{"formula": "tetragonal GaAlWO6(100) surface", "sg": "P-42_1m", "case": "4.6 Å thin film", "xc": "PBE", "theoretical VBM–CBM gap [eV]": 2.5}
{"formula": "tetragonal titanium nitride (TiN)", "sg": "I4/mmm", "case": "V_N^0, +3.6% biaxial strain in the (001) plane, 32-atom supercell", "xc": "PBE", "electronic density of states near the Fermi level (within about 0.4 eV) [states/eV per atom]": 0.463}
{"formula": "tetragonal TiGeSb(100) surface", "sg": "P4/nmm", "case": "9.2 Å thin film", "xc": "PBEsol", "electron work function [eV]": 4.3}
{"formula": "trigonal Hf3TaSe7Te", "sg": "P3m1", "xc": "PBE", "electronic density of states near the Fermi level (within about 0.4 eV) [states/eV per atom]": 0.290}
{"formula": "rhombohedral Si2CGe(11-20) surface", "sg": "R3m", "case": "3.6 Å thin film", "xc": "PBE", "surface formation energy [J/m²]": 0.8}
{"formula": "monoclinic ScNbS4", "sg": "P2/m", "case": "ultrathin sheet, 1L", "xc": "PBE+D3(BJ)", "cleavage energy E_cl [J/m²]": 0.5}
{"formula": "rhombohedral Li4PCl(11-20) surface", "sg": "R-3m", "case": "10.5 Å thin film", "xc": "PBE", "ionization energy [eV]": 4.0}
{"formula": "rock-salt scandium nitride(110) surface", "sg": "Fm-3m", "case": "7.9 Å thin film", "xc": "PBEsol", "mean NN distance [Å]": 2.145, "geometric slab thickness excluding atomic radii [Å]": 6.141, "minimum nearest-neighbour distance [Å]": 2.115}
{"formula": "cubic Au3Li", "sg": "Pm-3m", "xc": "PBEsol", "ΔE_f [eV atom⁻¹]": -0.4}
{"formula": "ReFe3", "case": "(0001)-cut slab, approximately 10 Å in thickness, {0001}-oriented with respect to the parent hexagonal axes", "xc": "r2SCAN", "remark": "doubtful", "electron work function [eV]": 5.2}
{"formula": "Zn3SeTe2", "sg": "P3m1", "case": "(11-20) surface, 8.5 Å film", "xc": "PBEsol+D3", "conduction band minimum below the vacuum level [eV]": 3.5}
{"formula": "TaVO5", "sg": "Pmn21", "case": "(100) surface, 7.5 Å film", "xc": "PET-MAD-S 1.6 (machine-learned potential)", "surface formation energy [J/m²]": 0.5}
{"formula": "tetragonal Fe4RhCo3", "sg": "P4/mmm", "case": "V_Co^0 (site 3 of 3), 32-atom supercell, referenced to the pure elements", "xc": "PET-OMat-S (machine-learned potential)", "E_f [eV]": 1.8}
{"formula": "orthorhombic Ti2SiGe", "sg": "Pmma", "case": "Sb_Si, dopant: Sb, 12.5%", "xc": "PBEsol", "electronic density of states near the Fermi level (within about 0.4 eV) [states/eV per atom]": 0.731}
{"formula": "orthorhombic PdNiAlBi(100) surface", "sg": "Pmn2_1", "case": "6.3 Å thin film", "xc": "PET-OMat-S (machine-learned potential)", "surface formation energy [J/m²]": 0.9}
{"formula": "triclinic Se2S7", "sg": "P1", "xc": "rev-vdW-DF2", "remark": "doubtful: the result may have an error that comes from the set-up or the analysis", "electron effective mass [mₑ]": 0.99}
{"formula": "orthorhombic tin monoxide (SnO)", "sg": "Pmn2_1", "case": "ultrathin sheet, 1L", "xc": "HSE06@PBE", "theoretical VBM–CBM gap [eV]": 3.3, "lab value": "SnO (P4/nmm): optical gap 4.2 eV (nanostructure, 1 layer, electron energy-loss onset)"}
{"formula": "SiSSe", "case": "ultrathin sheet", "xc": "LDA", "remark": "doubtful", "ionization energy [eV]": 6.0}
{"formula": "triclinic B3C6P2N", "sg": "P1", "xc": "PBEsol", "bulk modulus [GPa]": 293}
{"formula": "trigonal Bi3Te2Se", "sg": "P3m1", "case": "V_Bi^0 (site 2 of 6), 36-atom supercell, referenced to the pure elements", "xc": "PBE+D4", "remark": "doubtful: it includes the strain energy of another functional's geometry", "E_f [eV]": 1.9}
{"formula": "tetragonal TiRuRhAl", "sg": "P4mm", "xc": "PBEsol", "remark": "doubtful: differences from other cells or methods may come from unequal k-meshes, smearings or other settings", "bulk modulus [GPa]": 221}
{"formula": "GeSb2Se2Te2", "sg": "R3m", "case": "Ga substituting for Ge, 1 in 4", "xc": "SevenNet-l3i5 (machine-learned potential)", "remark": "doubtful: it includes the strain energy of another functional's geometry", "substitution energy [eV]": -0.1}
{"formula": "RuHf2NbO8", "sg": "Cmm2", "case": "In substituting for Hf (site 2 of 2), 1 in 4", "xc": "PBE", "net spin magnetisation per cell [Bohr magnetons]": 3, "largest single-site spin moment (m_max) [Bohr magnetons]": 1.168}
{"formula": "rhombohedral nickel subsulfide (Ni3S2)", "sg": "R32", "case": "(10-11) slab, 12.0 Å thin film", "xc": "revPBE", "electron work function [eV]": 4.4}
{"formula": "monoclinic PtCu3(010) surface", "sg": "C2/m", "case": "5.4 Å thin film", "xc": "MEAM (force field)", "surface formation energy [J/m²]": 1.7}
{"formula": "FeSe", "sg": "P4/nmm", "xc": "RPBE", "remark": "doubtful", "electronic density of states near the Fermi level (within about 0.2 eV) [states/eV per atom]": 0.756, "average band velocity magnitude at E_F [10⁵ m/s]": 2.492}
{"formula": "PtNiGe2", "sg": "P21/m", "xc": "SevenNet-l3i5 (machine-learned potential)", "mean atomic volume [A^3/atom]": 15}
{"formula": "alpha-PtO2", "sg": "P-3m1", "case": "sheet, 4 layers", "xc": "LDA", "cleavage energy E_cl [J/m²]": 0.2}
{"formula": "layered alpha-lithium aluminate(11-20) surface", "case": "7.1 Å thin film", "xc": "MACE-MPA-0 (machine-learned potential)", "surface formation energy [J/m²]": 1.9}
{"formula": "monoclinic Sn3Ge8C", "sg": "Pm", "xc": "r2SCAN", "electronic density of states near the Fermi level (within about 0.4 eV) [states/eV per atom]": 0.122}
{"formula": "orthorhombic CrWCN", "sg": "Pmm2", "case": "substitutional vanadium impurity at the chromium site, dopant: V, 12.5%", "xc": "PBEsol", "electronic density of states near the Fermi level (within about 0.4 eV) [states/eV per atom]": 0.374}
{"formula": "trigonal SiGe", "sg": "P-3m1", "case": "Ga_Si, sublattice concentration 1/18", "xc": "PET-OMat-S (machine-learned potential)", "substitution energy [eV]": 0.1}